Simulation summary

Formula & Symmetry & System & Functional & Remark & Ionization potential (IP) [eV] & expt. \\
\hline
monoclinic ReTaS4 & Pm, monoclinic & ultrathin sheet, 1-layer & PBE+D3(BJ) & - & 5.70 & - \\
β-Ga2Se3 & - & (010)-oriented surface, film 11.7 angstroms in thickness & PBE+D3(BJ) & - & 5.23 & - \\
orthorhombic In2BAs3 & Imm2, orthorhombic & (100)-oriented surface, film 7.8 angstroms in thickness & PW91 & - & 4.77 & - \\
Hf2SnS3Se3 & - & sheet & HSE06@PBE & - & 6.44 & - \\
BaCl2 & - & (110) film, about 10 Å thick, with Ca for the outermost Ba & PBEsol+D3(BJ) & - & 6.56 & - \\
monoclinic SiO2 & P2_1, monoclinic & (100)-oriented surface, film 8.7 angstroms in thickness & HSE06@PBE & - & 9.64 & SiO2 (amorphous): ionisation energy 9.4 eV \\
Zn2SiO4-II & - & (110)-oriented surface, film 12.4 angstroms in thickness & GGA-PBEsol & - & 7.73 & - \\
monoclinic AgP2SbSe6 & C2, monoclinic & ultrathin sheet, 1-layer & LDA & - & 5.66 & - \\
orthorhombic Ta2O5 & Pmmn, orthorhombic & (010)-oriented surface, film 6.6 angstroms in thickness & GGA-PBEsol & - & 5.62 & - \\
orthorhombic CoSbO4 & Imma, orthorhombic & (110)-oriented surface, film 8.4 angstroms in thickness & HSE03 & - & 7.36 & - \\
alpha-GeSe & - & ultrathin sheet, 4 layers thick & LDA & - & 4.51 & GeSe (orthorhombic (GeS-type, Pnma)): ionisation energy 5.47 eV (photoemission) \\
wurtzite InSb & - & (10-10)-oriented surface, film 15.9 angstroms in thickness & GGA-PBEsol & - & 4.52 & InSb (F-43m): ionisation energy 4.8 eV (photoemission threshold) \\
monoclinic SiGe & C2/m, monoclinic & (100)-oriented surface, 11.9 Å layer with hydrogen surface passivation & GGA-PBEsol & - & 4.41 & - \\
Al2PAs & P3m1 & (11-20) surface, 7.9 Å film & r2SCAN+D3(BJ) & - & 5.95 & - \\
Sr4CuCoN4 & C2/m & (100) surface, 18.6 Å film & GGA-PBE & - & 1.31 & - \\
HfTiO4 & I-4m2 & (100) surface, 3.9 Å film & HSE03 & - & 8.12 & - \\
SnGeO4 & P-421m & (001) surface, 18.3 Å film & RPBE+D3 & - & 5.66 & - \\
monoclinic W2MoS6 & Cm, monoclinic & ultrathin sheet, 1-layer & GGA-PBE & - & 5.65 & - \\
3R-WS2 & - & ultrathin sheet, 1-layer & HSE06@PBE & doubtful: the step to a band edge, which was taken from another method's bands, may not hold here & 5.95 & WS2 (R3m): ionisation energy 5.74 eV (film, 1 layer) \\
wolframite TaInO4 & P2/c, monoclinic & (001)-oriented surface, film 5.2 angstroms in thickness & r2SCAN+rVV10 & - & 7.21 & - \\
rhombohedral Bi2Te3 & R-3m, rhombohedral & ultrathin sheet, 1-layer & HSE & - & 5.75 & Bi2Te3 (R-3m): ionisation energy 5.3 eV (photoemission threshold) \\
trigonal ZnHgSe2 & P3m1, trigonal & (11-20)-oriented surface, film 8.3 angstroms in thickness & GGA-PBEsol & - & 5.64 & - \\
monoclinic GeSiN2O & Cm, monoclinic & (010)-oriented surface, film 6.0 angstroms in thickness & PBE+D3 & - & 6.54 & - \\
GaInSe2 & - & neutral V_Se (next to 1 Ga and 2 In) in a sheet, 48-atom supercell & GGA-PBEsol & doubtful & 5.28 & - \\